Experimentally, unstrained Nb1 Te4 (P4/mcc) has a volume of 27.67 Å³/atom (diffraction). DFT-PBEsol gives tetragonal Nb1 Te4 (P4/mcc, #124) (+0.75% biaxial strain in the (100) plane) a volume per atom of 29.0 Å3/atom.

r²SCAN+D3(BJ) predicts that tetragonal I1 Li1 O2 (P4$_{2}$/ncm, #138) has a volume per atom of 13.9 Å3/atom.

r²SCAN+D3(BJ) predicts that orthorhombic C1 I2 Se4 (Pna2$_{1}$, #33) (remark: doubtful: it relaxed to a cell whose proportions differ from the given one's by over 8%) has a volume per atom of 30.2 Å3/atom.

r²SCAN+D3(BJ) gives C2H6Se6 (P21/c) a volume per atom of 18.6 Å3/atom.

SevenNet-0 (machine-learned potential) gives tetragonal Ba1 O6 Sn1 Ti2 (P4/mmm, #123) a volume per atom of 12.7 Å3/atom.

BLYP+D3 predicts that tetragonal Ge1 K2 Mg1 S4 (I$\bar{4}$2m, #121) has a volume per atom of 25.2 Å3/atom.

DFT (LDA) gives cubic Au4 Pt1 Y1 (F$\bar{4}$3m, #216) a volume per atom of 18.1 Å3/atom.

As measured, HgS (F-43m) has a volume of 25.05 Å³/atom (diffraction). AM05 gives wurtzite HgS a volume per atom of 26.0 Å3/atom.